| formula | space group | functional | remark | formation energy [eV/atom] | observed |
|---|---|---|---|---|---|
| ZrSnS₂Se₂ | P2/m | LDA | doubtful: it includes the strain energy of another functional's geometry | -0.89 | - |
| Al₃Ga₃NAs₅ | Pmm2 | MACE-MPA-0 (machine-learned potential) | - | -0.31 | - |
| VTaSi4 | Amm2 | PBE | - | -0.26 | - |
| ReTeMo₂O₁₂ | I4mm | PBE | - | -1.51 | - |
| TlLiTi4O8 | F-43m | r2SCAN | doubtful: it includes the strain energy of another functional's geometry | -2.75 | - |
| PtIrMn₆ | P6̄m2 | MACE-MPA-0 (machine-learned potential) | - | -0.18 | - |
| Al₇Bi₄VO₁₈ | P2 | PBE+U | - | -2.78 | - |
| Ti2Fe4SnC | R-3m | PET-OMat-S (machine-learned potential) | - | 0.15 | - |
| MoLiP₂O₈ | P2₁/c | PBE | - | -2.10 | - |
| HgSnBi2 | R3m | PET-OMat-S (machine-learned potential) | - | 0.15 | - |
| lithium iron dioxide | R3m | r²SCAN+rVV10 | not the ground state; doubtful: it includes the strain energy of another functional's geometry | -1.86 | LiFeO2 (alloy, Fm-3m): formation enthalpy = -750.7 kJ/mol (solution calorimetry) |
| sodium iron double molybdate | C2/c | PBE+U | - | -2.04 | - |
| Ni₂Co₂Nb₃Si₅ | Pmm2 | PBE | - | -0.38 | - |
| IrCoNiAl | F-43m | r2SCAN | doubtful: it includes the strain energy of another functional's geometry | -0.36 | - |
| IrTiW₂O₈ | Cmm2 | revTPSS | doubtful: it includes the strain energy of another functional's geometry | -1.79 | - |
| TiVO4 | Imm2 | revTPSS | doubtful: it includes the strain energy of another functional's geometry | -2.61 | - |
| VNbC₂ | R3̄m | PET-OMat-S (machine-learned potential) | - | -0.45 | - |
| h-boron nitride | P6₃/mmc | PET-OMat-S (machine-learned potential) | doubtful: it includes the strain energy of another functional's geometry | -1.31 | formation enthalpy = -59.97 kcal/mol (hexagonal, 298 K, fluorine combustion calorimetry) |
| ZrSi₇C₈ | Pm | TPSS | doubtful: it includes the strain energy of another functional's geometry | -0.24 | - |
| PdPtSn2 | Pmn21 | MACE-MPA-0 (machine-learned potential) | - | -0.54 | - |
| V₄TiSi₃ | I4/mcm | PBEsol | - | -0.61 | - |
| Ni₆YCeB₄ | P6/mmm | MACE-MPA-0 (machine-learned potential) | - | -0.44 | - |
| PbC₃O₈ | Cmmm | MACE-MPA-0 (machine-learned potential) | - | -0.09 | - |
| Ta₃GeSi₅ | Cm | AM05 | - | -0.50 | - |